{"compound": "GaInO3", "space_group": "R-3", "system": "under biaxial strain of -0.5% in the (0001) plane", "measured": "unstrained GaInO3 (β-Ga2O3 type, C2/m): band gap = 3.3 eV (approximate)", "method": "BLYP", "calculated minimum direct band gap [eV]": 1.927}
{"compound": "CdCl2", "system": "sheet", "method": "PBE", "calculated minimum direct band gap [eV]": 3.885}
{"compound": "wurtzite beryllium telluride", "space_group": "P63mc", "measured": "BeTe (zinc blende, F-43m): smallest direct gap = 4.1 eV (300 K, optical reflection)", "method": "PBE", "calculated minimum direct band gap [eV]": 2.737}
{"compound": "CaS (calcium sulfide)", "space_group": "Fm-3m", "system": "in the unit cell of CaSe", "measured": "unstrained CaS (NaCl type, Fm-3m): smallest direct gap = 5.34 eV (single crystal, 2 K, direct gap at X point)", "method": "GW (G0W0@PBE)", "calculated minimum direct band gap [eV]": 4.707}
{"compound": "InB3N3P", "space_group": "Pmm2", "method": "PBE0@PBE", "remark": "doubtful: the step to a band edge, which was taken from another method's bands, may not hold here", "calculated minimum direct band gap [eV]": 2.166}
{"compound": "Ta2O5", "space_group": "Cmmm", "system": "+1.6% biaxial strain in the (001) plane, other dimensions held", "measured": "unstrained Ta2O5 (Amm2): band gap = 4.0 eV (powder, diffuse reflectance)", "method": "SCAN", "calculated minimum direct band gap [eV]": 3.231}
{"compound": "SiCO4", "space_group": "C2221", "system": "at 15 GPa", "method": "PBE0@PBE", "calculated minimum direct band gap [eV]": 9.703}
{"compound": "Ti3SrBa2O9", "space_group": "Pm", "system": "+1.6% (001) biaxial strain, out-of-plane dimension fixed", "method": "PBE", "calculated minimum direct band gap [eV]": 2.815}
{"compound": "Cd3SeTe2", "space_group": "P3m1", "method": "HSE06@PBE", "calculated minimum direct band gap [eV]": 1.019}
{"compound": "SnSi11", "space_group": "Cm", "system": "under biaxial strain of +1.5% in the (001) plane", "method": "HSE06@PBE", "remark": "doubtful: the step to a band edge, which was taken from another method's bands, may not hold here", "calculated minimum direct band gap [eV]": 0.881}
{"compound": "Cd5MgO6", "space_group": "Cm", "method": "PBE", "calculated minimum direct band gap [eV]": 0.168}
{"compound": "ZrHf3O8", "space_group": "C222", "method": "HSE06@PBE", "calculated minimum direct band gap [eV]": 6.242}
{"compound": "HfZr4O10", "space_group": "R-3m", "method": "PBE", "calculated minimum direct band gap [eV]": 3.718}
{"compound": "LiNbO3", "space_group": "C2/m", "system": "-2.25% biaxial strain in the (010) plane", "measured": "unstrained LiNbO3 (R3c): smallest direct gap = 4.12 eV (optical absorption)", "method": "PBEsol", "calculated minimum direct band gap [eV]": 3.525}
{"compound": "K2ZnH2Br2", "space_group": "P4/mmm", "method": "r²SCAN+D3(BJ)", "calculated minimum direct band gap [eV]": 3.263}
{"compound": "β-tridymite silica", "space_group": "P63/mmc", "system": "under biaxial strain of -3% in the (11-20) plane", "measured": "unstrained SiO2 (P42/mnm): optical gap = 8.75 eV (single crystal, 290 K, optical absorption threshold)", "method": "PBE+D3(BJ)", "calculated minimum direct band gap [eV]": 6.787}
{"compound": "ordered Al0.75Ga0.25P", "space_group": "P-43m", "method": "HSE06@PBE", "calculated minimum direct band gap [eV]": 2.358}
{"compound": "B4N3P", "space_group": "Imm2", "method": "MS2", "calculated minimum direct band gap [eV]": 1.697}
{"compound": "CO2", "space_group": "P6222", "system": "at 9 GPa", "method": "PBEsol", "calculated minimum direct band gap [eV]": 6.570}
{"compound": "Ge2CO6", "space_group": "C222", "system": "in the unit cell of Si2CO6", "method": "HSE06", "calculated minimum direct band gap [eV]": 6.020}
{"compound": "Nb2LiNaO6", "space_group": "R3", "method": "LDA", "calculated minimum direct band gap [eV]": 3.156}
{"compound": "pyrochlore La2Hf2O7", "space_group": "Fd-3m", "method": "r²SCAN0", "calculated minimum direct band gap [eV]": 7.253}
{"compound": "α-NaFeO2-type sodium indate", "measured": "band gap = 3.85 eV (powder, diffuse reflectance)", "method": "PBEsol", "calculated minimum direct band gap [eV]": 1.887}
{"compound": "SnC2O6", "space_group": "C222", "method": "PBE+D3", "calculated minimum direct band gap [eV]": 2.146}
{"compound": "β-zinc pyrovanadate", "space_group": "C2/m", "system": "uniaxial strain ε = -3.6% along [100]", "method": "PBE0", "calculated minimum direct band gap [eV]": 4.290}
{"compound": "K2TaNbO6", "space_group": "Pm", "method": "mBJ", "calculated minimum direct band gap [eV]": 3.098}
{"compound": "AlGaAsSb", "space_group": "P3m1", "method": "GW (G0W0@PBE)", "calculated minimum direct band gap [eV]": 0.828}
{"compound": "Ta3AgO8", "space_group": "Pmmn", "method": "HSEsol", "calculated minimum direct band gap [eV]": 2.850}
{"compound": "AlGaO3", "space_group": "R32", "system": "under biaxial strain of +1% in the (0001) plane", "measured": "AlGaO3 (alloy, R-3c): band gap = 6.45 eV (film, XPS energy-loss onset)", "method": "PBE", "calculated minimum direct band gap [eV]": 4.010}
{"compound": "InGaZnO4", "space_group": "R3m", "system": "-1.6% biaxial strain in the (0001) plane", "measured": "unstrained InGaZnO4 (R-3m): band gap = 3.5 eV (single crystal)", "method": "r²SCAN+rVV10", "calculated minimum direct band gap [eV]": 1.752}
{"compound": "Ca2TiSnO6", "space_group": "Amm2", "method": "PBE", "calculated minimum direct band gap [eV]": 3.255}
{"compound": "MgSiAs2 (magnesium silicon arsenide)", "space_group": "Pna21", "system": "in the unit cell of MgSiP2", "measured": "unstrained MgSiAs2 (I-42d): band gap = 1.83 eV", "method": "HSE03", "calculated minimum direct band gap [eV]": 2.017}